First-principles data

[DD-PBE0] RbK₄CuSb₂ [R3̄m]: calculated bandgap = 1.60 eV
[HSE06+D3] PH2F3 [Cmcm], at 2 GPa: calculated bandgap = 8.44 eV
[B3PW91] GeSi₂C₃ [P3m1]: calculated bandgap = 2.91 eV
[DFT-PBEsol] CsMg₂Cd₂P₃ [P4mm]: calculated bandgap = 1.17 eV
[r2SCANh+SOC] SrSnS3 [R-3c]: calculated bandgap = 1.14 eV
[hybrid DFT (HSE06)] MgGa2SiAs4 [I-42m]: calculated bandgap = 1.57 eV
[HISS] Ti₆Si₂P [P6̄2m], constrained to the Ti₆Ga₂P lattice: calculated bandgap = 0.00 eV
[N12-SX] RbSiH₂ [C2]: calculated bandgap = 3.02 eV
[PBEsol+SOC] MoCo₄Rh₂Ga [P4/mmm]: calculated bandgap = 0.00 eV
[PBEsol+SOC] CsZn₄BiAs₂ [P4/mmm], -1% uniaxial strain parallel to [001]: calculated bandgap = 0.00 eV
[B3PW91] ordered Ga₀.₈Al₀.₂Sb [Imm2], +2.25% [001]/[010] shear strain: calculated bandgap = 1.02 eV [experiment: Ga0.8Al0.2Sb (alloy, F-43m): band gap 0.94 eV (300 K, cast ingot, p-type 8.6e17 to 2.8e18 cm-3, optical)]
[PBEsol+D3(BJ)] RbLiCdTe₂ [I4̄m2], constrained to the RbLiMgTe₂ lattice: calculated bandgap = 1.34 eV
[hybrid DFT (HSE06)] NaZnAs [P6̄m2]: calculated bandgap = 0.78 eV
[TPSSh] Hg₃ZnSeS₂Te [Cm]: calculated bandgap = 0.42 eV
[hybrid DFT (HSE06)] Li2O [Fm-3m]: calculated bandgap = 6.66 eV [experiment: optical gap 6.6 eV (optical absorption)]
[ωB97X] BaLaNO [R3m], +0.5% biaxial strain in the (10-10) plane: calculated bandgap = 6.68 eV